First-principles data

When SnGeS3 (P21/c) is measured, the band gap is 2.23 eV.
Q: What does LDA give for SnGeS3 [P21/c]?
A: The calculated band-gap energy is 1.3 eV.

Task: estimate the r2SCAN+rVV10 result for a (010) slab of LaNiS₃Sc [P2₁/m] (3.7 Å film).
Answer: calculated band-gap energy 1.0 eV

In the lab, bulk Sc2S3 (Fddd) shows a band gap of 2.78 eV.
Q: What does HSE give for a (001) slab of discandium trisulfide [Fddd] (10.9 Å film)?
A: The calculated band-gap energy is 2.5 eV.

Q: What does SOGGA give for the (001) surface of LaAgZn2 [Pnma] (15.3 Å film)?
A: The calculated band-gap energy is 0.0 eV.

Task: estimate the r2SCAN+rVV10 result for the (11-20) surface of K2MgCoH6 [P-3m1] (5.7 Å film).
Answer: calculated band-gap energy 0.0 eV

Q: What does r2SCAN+SOC give for the (100) surface of Ba3In2Ge2 [Immm] (11.2 Å film)?
A: The calculated band-gap energy is 0.0 eV.

Q: What does GGA-PBEsol give for FeMg₄Rh₅ [P4/mmm]?
A: The calculated band-gap energy is 0.0 eV.

Q: What does HSEsol give for S₈Sn₂TaTi [P2/m]?
A: The calculated band-gap energy is 0.0 eV.